Calculated properties

compound  symmetry  case  theory  remark  result  observed
NpAs2  P4/nmm  (100) surface, 3.9 Å film  r2SCAN meta-GGA  -  density of states within about 0.2 eV of the Fermi level 0.864 states/eV per atom; spin polarisation near the Fermi level 59.40 %; largest spin moment on one atom 3.348 μB  -
BiSc2S(11-20) slab  R-3m  3.8 Å film  GGA-PBEsol  -  density of states within about 0.2 eV of the Fermi level 0.703 states/eV per atom  -
HfZrNb2N4  P3m1  -  HSE06 hybrid DFT  -  density of states within about 0.2 eV of the Fermi level 0.158 states/eV per atom  -
ordered W0.5Mo0.5(010) slab  Amm2  4.4 Å film  AM05  doubtful  density of states within about 0.2 eV of the Fermi level 0.901 states/eV per atom  -
PdRh(11-20) slab  P3m1  6.8 Å film  optB88-vdW  doubtful  density of states within about 0.2 eV of the Fermi level 1.814 states/eV per atom  -
Zn2CuPdBa4(11-20) slab  P-6m2  11.2 Å film  GGA-PBEsol  -  density of states within about 0.2 eV of the Fermi level 0.899 states/eV per atom  -
Pd4PtTa2  C2/m  -  r2SCAN+SOC  -  density of states within about 0.2 eV of the Fermi level 0.490 states/eV per atom  -
SnZr3(111) slab  Pm-3m  15.3 Å film  r2SCAN meta-GGA  -  density of states within about 0.2 eV of the Fermi level 1.071 states/eV per atom  -
HfNi2Si(001) slab  Pmma  6.0 Å film  vdW-DF-cx  -  density of states within about 0.2 eV of the Fermi level 0.866 states/eV per atom  -
W4Mo  I4/m  -  HSE06 hybrid DFT  -  density of states within about 0.2 eV of the Fermi level 0.338 states/eV per atom  -
Fe2NiB  Pnma  (100) surface, 7.9 Å film  DFT-LDA  -  density of states within about 0.2 eV of the Fermi level 0.977 states/eV per atom; spin polarisation near the Fermi level -34.93 %; largest spin moment on one atom 2.738 μB  -
Sn4Rh(110) slab  Ccce  8.3 Å film  DFT-LDA  -  density of states within about 0.2 eV of the Fermi level 0.541 states/eV per atom  -
full-Heusler SnPd2Sc(110) slab  -  4.6 Å film  r2SCAN meta-GGA  -  density of states within about 0.2 eV of the Fermi level 0.570 states/eV per atom  -
ZrHf4C2N3  C2/m  -  HSE06 hybrid DFT  -  density of states within about 0.2 eV of the Fermi level 0.193 states/eV per atom  -
Ga2Pd2La(100) slab  P4/nmm  6.6 Å film  r2SCAN meta-GGA  -  density of states within about 0.2 eV of the Fermi level 0.524 states/eV per atom  -
LaYCu2Si2  P-3m1  (11-20) surface, 4.1 Å film  r2SCAN meta-GGA  doubtful: the cells may differ in a second way, such as a distortion that only some of them made, so their differences needn't come from the stated change  density of states within about 0.2 eV of the Fermi level 0.466 states/eV per atom  -
InMnTi2(110) slab  P4/mmm  8.5 Å film  HSE06 hybrid DFT  -  density of states within about 0.2 eV of the Fermi level 0.339 states/eV per atom  -
hcp Ba  P63/mmc  (0001) surface, 3.6 Å film  DFT-LDA  -  density of states within about 0.2 eV of the Fermi level 4.005 states/eV per atom  -
Ni2Sc3Mg2  -  thin (110)-oriented layer, about 11 Å thick (on the ordered crystal's own axes), with Cd for the outermost Mg  HSE06 hybrid DFT  -  density of states within about 0.2 eV of the Fermi level 0.593 states/eV per atom; spin polarisation near the Fermi level 9.79 %; largest spin moment on one atom 0.590 μB  -
PtIrZr4(101) slab  P4/mcc  8.4 Å film  GGA-PBEsol  -  density of states within about 0.2 eV of the Fermi level 1.182 states/eV per atom  -
Fe5Co4Ni  P4/m  (101) surface, 10.3 Å film  r2SCAN+rVV10  -  density of states within about 0.2 eV of the Fermi level 0.548 states/eV per atom; spin polarisation near the Fermi level -54.63 %; largest spin moment on one atom 3.237 μB  -
Ga3FeMg2(10-10) slab  P63/mmc  4.5 Å film  HSE06 hybrid DFT  -  density of states within about 0.2 eV of the Fermi level 0.301 states/eV per atom; largest spin moment on one atom 3.062 μB  -
Co4AgAl5  P4/mmm  (110) surface, 8.0 Å film  HISS  -  density of states within about 0.2 eV of the Fermi level 0.232 states/eV per atom  -
BiHgAs  -  thin (11-20)-oriented layer, about 8 Å thick, with In for the outermost Hg  v2-sregTM  -  density of states within about 0.2 eV of the Fermi level 0.247 states/eV per atom  -
Zn3CuHf4(110) slab  P4/mmm  11.4 Å film  GGA-PBEsol  -  density of states within about 0.2 eV of the Fermi level 0.943 states/eV per atom  -
tetragonal Heusler CoRh2Sb  -  -  PBEsol+SOC  -  density of states within about 0.2 eV of the Fermi level 0.616 states/eV per atom; largest spin moment on one atom 1.619 μB; largest orbital moment on one atom, in size 0.145 μB  ordered moment 1.95 μB (single crystal, for Co, 25 K, XMCD sum rules)
Al2MgBaSi(100) slab  Imm2  9.0 Å film  HISS  -  density of states within about 0.2 eV of the Fermi level 0.225 states/eV per atom  -
VCo2Ga  Fm-3m  (110) surface, 6.0 Å film  GGA-PBEsol  -  density of states within about 0.2 eV of the Fermi level 1.011 states/eV per atom; spin polarisation near the Fermi level 1.34 %  -
double perovskite MoFeCa2O6(010) slab  -  8.3 Å film  r2SCAN meta-GGA  doubtful  density of states within about 0.2 eV of the Fermi level 0.199 states/eV per atom; spin polarisation near the Fermi level -100 %; largest spin moment on one atom 3.556 μB  -
Ru2EuAs2(101) slab  I4/mmm  7.7 Å film  r2SCAN meta-GGA  -  density of states within about 0.2 eV of the Fermi level 1.024 states/eV per atom; spin polarisation near the Fermi level 41.04 %; largest spin moment on one atom 6.483 μB  -
Pt4CuSn  C2/m  (100) surface, 8.8 Å film  DFT-LDA  -  density of states within about 0.2 eV of the Fermi level 0.730 states/eV per atom  -
Mo3Zr2Ge4(010) slab  P21/c  10.2 Å film  r2SCAN meta-GGA  -  density of states within about 0.2 eV of the Fermi level 0.572 states/eV per atom  -